DFT results

MgAl2O4 spinel (Fd-3m), -1% uniaxial strain along [110] by DFT (PBEsol) → V/N 9.5 Å^3/atom; vs expt.: unstrained MgAl2O4 (Fd-3m): volume 9.87 Å³/atom (diffraction)
SbS2 (No. 12), -1% equibiaxial strain in (001) by optB86b-vdW → V/N 22.7 Å^3/atom
Ni2Rb3CsO4 (No. 38) by DFT (PBEsol) → V/N 23.0 Å^3/atom
Zn6S3Se2Te (No. 115) by PET-OMat-S (machine-learned potential) → V/N 22.8 Å^3/atom
WCr3Sb8 (No. 89) by r²SCAN+rVV10 → V/N 21.5 Å^3/atom
BaTl2Te4 (Cccm) by DFT (r2SCAN) → V/N 39.7 Å^3/atom
InSnSb (P3m1) by LAK → V/N 33.8 Å^3/atom
Co2NbB4 (No. 71) by hybrid DFT (HSE06) → V/N 8.2 Å^3/atom
ordered Sc0.25Al0.75N (No. 38), at a pressure of 2 GPa by MACE-MPA-0 (machine-learned potential) → V/N 11.5 Å^3/atom
Al4CdAs4S (No. 160), +1% equibiaxial strain in (10-10) by SevenNet-l3i5 (machine-learned potential) → V/N 24.3 Å^3/atom
LiScBaSSe2 (No. 63), -1% equibiaxial strain in (100) by PET-MAD-S 1.6 (machine-learned potential) → V/N 23.3 Å^3/atom
YLuVAsO8 (I-4m2) by SevenNet-l3i5 (machine-learned potential) → V/N 13.4 Å^3/atom
TiZrBi (I4/mmm) by r²SCAN+SOC → V/N 22.3 Å^3/atom
pyrite-type GeN2 (Pa-3) by PET-OMAD-S (machine-learned potential) → V/N 8.6 Å^3/atom
L12 SnNi3 (No. 221), +1.5% equibiaxial strain in (001) by PET-MAD-S 1.6 (machine-learned potential) → V/N 12.7 Å^3/atom; vs expt.: unstrained SnNi3 (Pm-3m): volume 13.03 Å³/atom (diffraction)
HfZnO3 (No. 38) by MACE-MPA-0 (machine-learned potential) → V/N 17.6 Å^3/atom
ScCsSe2 (No. 166) by r²SCAN-L → V/N 29.1 Å^3/atom
MoZrS3Te (No. 156), at a pressure of 4 GPa by r²SCAN+D3(BJ) → V/N 19.8 Å^3/atom
CdCuAgGeSe3S (No. 1) by PET-OMAD-S+D3(BJ) (machine-learned potential) → V/N 22.4 Å^3/atom
Ga2CuPd2Y (No. 164) by DFT (r2SCAN) → V/N 17.1 Å^3/atom
WBaAs3 (No. 12) by DFT (r2SCAN) → V/N 29.0 Å^3/atom
RuPtP (F-43m) by DFT (PBEsol) → V/N 14.2 Å^3/atom
PbMn4Sr2Ge3 (No. 38) by SOGGA → V/N 19.1 Å^3/atom
La2Se3 (Pnma) by MACE-MPA-0+D3(BJ) (machine-learned potential) → V/N 27.4 Å^3/atom
Ta2S5 (No. 15) by r²SCAN+D3(BJ) → V/N 21.0 Å^3/atom
YBiSe2F2 (Pm) by HSE06+D3(BJ) → V/N 19.5 Å^3/atom
SnPb3S2Te2 (No. 156), at a pressure of 6 GPa by vdW-DF3-opt2 → V/N 26.7 Å^3/atom
MgZnO2 (R3m), +1% biaxial strain in the (0001) plane by DFT-LDA → V/N 11.5 Å^3/atom
AlB2-type tantalum diboride by AM05 → V/N 9.0 Å^3/atom; vs expt.: volume 8.81 Å³/atom (diffraction)
L12 Ir3Ti (No. 221), +1% equibiaxial strain in (001) by DFT (PBEsol) → V/N 14.2 Å^3/atom; vs expt.: unstrained Ir3Ti (Pm-3m): volume 14.21 Å³/atom (diffraction)
NaSrRhF6 (P312) by hybrid DFT (HSE06) → V/N 15.3 Å^3/atom
W2InRbO8 (No. 164) by DFT (r2SCAN) → V/N 18.9 Å^3/atom; vs expt.: volume 18.70 Å³/atom (diffraction)